Calculated properties

compound	symmetry	case	method	volume [Å³/atom]	measured
Nb<sub>2</sub>SiC	P4/mmm	-	PET-OMAD-S (machine-learned potential)	13.8	-
Pb₂HfRuO₆	P4/mmm, no. 123	at 9 GPa	DFT (PBE)	12.9	-
ZrSiO<sub>4</sub>	P-3m1	-	DFT (PBE)	22.9	ZrSiO4 (I41/amd): volume = 10.90 Å³/atom (diffraction)
SbNbS<sub>4</sub>	I-4	-	DFT (PBEsol)	27.7	-
α-Ti	-	-	WC	16.7	volume = 17.66 Å³/atom (diffraction)
CrMnSi2	P21	-	DFT (PBE)	11.9	-
sphalerite ZnSe	-	-	revPBE+D3(BJ)	22.3	volume = 22.55 Å³/atom (diffraction)
ZrTi3S8	C222	-1% biaxial strain in the (001) plane	MACE-MPA-0 (machine-learned potential)	20.9	-
NiCoO2	R-3m	+0.75% biaxial strain in the (0001) plane	DFT (PBEsol)	9.4	-
purple plague (AuAl<sub>2</sub>)	-	-	r2SCAN meta-GGA	18.0	volume = 18.00 Å³/atom (diffraction)
Nb3Sn	Pm-3m	-	DFT (PBEsol)	18.2	Nb3Sn (Pm-3n): volume = 18.33 Å³/atom (diffraction)
Ge3Si3N8	P31c	+2% biaxial strain in the (0001) plane	DFT (PBEsol)	11.7	-